Calculated properties

We ran hybrid DFT (HSE06) on TiSiC2 [P3m1, trigonal] (-2% [0001] uniaxial strain) and found that its computed bandgap energy is 2.01 eV.
We ran DFT (PBEsol) on arsenopyrite-type FeSbS and found that its computed minimum direct band gap is 0.671 eV.
When beryllium (Be) [P63/mmc, hexagonal] (+1.6% (0001) biaxial strain) is calculated with PET-OMAD-S (machine-learned potential) (remark: without LO-TO splitting), the maximum zone-center phonon frequency (no LO-TO splitting) is 689 cm⁻¹.
We ran DFT (r2SCAN) on GdRu2Pb2 [I4/mmm, tetragonal] and found that its atomic volume is 22.7 Å^3/atom.
When zirconium titanate (ZrTiO4) [P21/m, monoclinic] (external pressure of 3 GPa) is calculated with DFT (PBEsol) (remark: doubtful: the cell's symmetry or starting geometry may have kept it from a lower structure), the atomic volume is 10.7 Å^3/atom.
We ran DFT (PBEsol) on bismuth oxyselenide (Bi2O2Se) [I4/mmm, tetragonal] (external pressure of 4.5 GPa) and found that its computed bandgap energy is 0.47 eV.
When GaScSi2O7 [C2, monoclinic] is calculated with DFT (PBE), the lowest zone-centre optic mode frequency (negative when imaginary) is 144.9 cm⁻¹.
We ran DFT (PBE) on Fe2Co3Ni3 [P-4m2] and found that its N(E) within ~0.2 eV of E_F is 0.773 states/eV per atom, its spin polarization near E_F is -60.54 % and its highest spin moment of any atom is 2.811 μB.
We ran HSEsol on Mg2CdZnO4 [Cm, monoclinic] and found that its computed minimum direct band gap is 2.771 eV.
When unstrained Si3N4 (P63/m) is measured, the volume is 10.39 Å³/atom (150 K, diffraction). When beta-Si3N4 [P63/m] (+2% uniaxial strain along [11-20]) is calculated with DFT (PBE), the atomic volume is 10.7 Å^3/atom.
We ran GW (G₀W₀@PBE) on PbSb2O6-type CaSb2O6 [P-31m] and found that its computed minimum direct band gap is 5.188 eV.
We ran revPBE on CsPbI2Br [Pmmm] (started as P21/m) (remark: doubtful: it includes the strain energy of another functional's geometry) and found that its ΔH_f is -1.10 eV atom⁻¹.
When Fe2InP [P21, monoclinic] (-1.6% (100) biaxial strain) is calculated with DFT (PBEsol), the a is 4.618 angstrom, the length of lattice vector b is 4.626 angstrom, the cell parameter along the c axis is 5.011 angstrom, the ρ_calc is 8.015 g/cc, the mean distance to the closest neighbouring atom is 2.271 angstrom and the minimum first-shell distance around Fe is 2.157 angstrom.
We ran CHGNet 0.3.0 (machine-learned potential) on FeMn2CSn [P4/mmm, tetragonal] and found that its atomic volume is 11.9 Å^3/atom.
When orthorhombic platinum monosilicide (+1% [010] uniaxial strain) is calculated with DFT (PBEsol), the N(E) within ~0.2 eV of E_F is 0.226 states/eV per atom, the elastic strain energy is 0.841 meV/atom and the tension-positive uniaxial stress is 1.711 GPa.
When LiBiSe2 [P4mm, tetragonal] is calculated with PET-MAD-S 1.6 (machine-learned potential), the lowest zone-centre optic mode frequency (negative when imaginary) is 56.71 cm⁻¹.